First-principles data

We ran MACE-MPA-0 (machine-learned potential) on ordered Mg0.5Zn0.5O [F-43m] and found that its volume is 12 Å³ per atom.
When NiAg9 [P-6m2] is calculated with DFT (PBEsol), the volume is 16 Å³ per atom.
We ran PET-MAD-S 1.6 (machine-learned potential) on Ga2NP [R3m] (at 12 GPa) and found that its volume is 14 Å³ per atom.
When B1 NbC (pressure: 10 GPa) is calculated with PET-OMat-S (machine-learned potential), the volume is 11 Å³ per atom. In experiments on NbC (Fm-3m) at ambient pressure, the volume is 11.16 Å³/atom (diffraction).
When ordered In0.75Ga0.25As [Cm] is calculated with PET-OMAD-S (machine-learned potential), the volume is 27 Å³ per atom.
When TaW3Mo2 [Cm] is calculated with DFT (PBEsol), the volume is 16 Å³ per atom.
When AgCuI2 [P3m1] is calculated with SevenNet-l3i5+D3(BJ) (machine-learned potential), the volume is 30 Å³ per atom.
We ran DFT (PBE) on Pt2Pd4GeSi2 [Amm2] and found that its volume is 15 Å³ per atom.
We ran DFT (PBE) on CoFe [P-6m2] (remark: doubtful) and found that its volume is 10 Å³ per atom. Measurements on CoFe (Pm-3m) find a volume of 11.66 Å³/atom (diffraction).
We ran DFT (PBEsol) on scotlandite (PbSO3) (biaxially strained by +2.25% in the (010) plane) and found that its volume is 15 Å³ per atom. Experimentally, unstrained PbSO3 (P21/m) has a volume of 14.77 Å³/atom (diffraction).
When Pt2GeSi [Pmc21] (-1% biaxial strain in the (001) plane) is calculated with DFT (PBEsol), the volume is 15 Å³ per atom.
We ran DFT-LDA on Ga2AlPAs2 [P3m1] (-0.75% biaxial strain in the (11-20) plane) and found that its volume is 21 Å³ per atom.
We ran DFT (PBEsol) on Ga3P2As [P3m1] (pressure: 4 GPa) and found that its volume is 20 Å³ per atom.
When K2TaSbO6 [P4/mmm] (pressure: 4 GPa) is calculated with PET-OMAD-S (machine-learned potential), the volume is 12 Å³ per atom.
We ran DFT-LDA on TiMoCSn [Pmm2] (pressure: 6 GPa) and found that its volume is 16 Å³ per atom.
We ran PET-MAD-S 1.6 (machine-learned potential) on Hf2S [P6_3/mmc] (biaxially strained by +0.75% in the (11-20) plane) and found that its volume is 20 Å³ per atom.